GeSb2S4 (#160), -1.6% isotropic strain within the (0001) plane | PBEsol0 | calculated band gap: 0.64 eV
PNO2Br6 (#12) | HSE12 | calculated band gap: 1.50 eV
CuSnBiSb (#6) | HSE06 | calculated band gap: 0.00 eV
ordered NbS1.5Te0.5, two-dimensional (2D) nanosheet, -1.6% uniaxial strain along the shortest lattice vector | LDA | calculated band gap: 0.00 eV
ZrNi2Si2 (#139), sheared by +4.5% between the [100] and [001] axes | HSE06 | calculated band gap: 0.00 eV
lanthana (#62), -1% isotropic strain within the (100) plane | HSE06 | calculated band gap: 3.79 eV [measured: unstrained La2O3 (P-3m1): band gap = 5.4 eV (single crystal, optical absorption edge)]
thortveitite (scandium disilicate) (#12), P = 7.5 GPa | r2SCANh | calculated band gap: 6.18 eV
magnesium germanium arsenide (#122), P = 2 GPa | HSE06 | calculated band gap: 1.74 eV
calcium ferrite-type CaAl2O4 (#62), ε_biax = +3% in the (001) plane, all other strains zero | PBEsol | calculated band gap: 4.90 eV
Co2NiAl2 (R3m) | HSE06 | calculated band gap: 0.00 eV
Fe5In (#65) | HISS | calculated band gap: 0.00 eV
ordered CdTe0.75Se0.25 (#215), -1.6% isotropic strain within the (001) plane | TASK | calculated band gap: 1.78 eV
CaCu2O3 (#59), +3% [100] uniaxial strain | HSE06 | calculated band gap: 0.00 eV
ScAuIn5 (#123) | HSE06 | calculated band gap: 0.00 eV
URuGa (#189), +0.75% [0001] uniaxial strain | PBEsol | calculated band gap: 0.00 eV [measured: unstrained URuGa (ZrNiAl type, P-62m): band gap = 0 eV (a metal, no gap)]
SrPd2Si2 (#129), sheared by +1.12% between the [001] and [110] axes | HLE17 | calculated band gap: 0.00 eV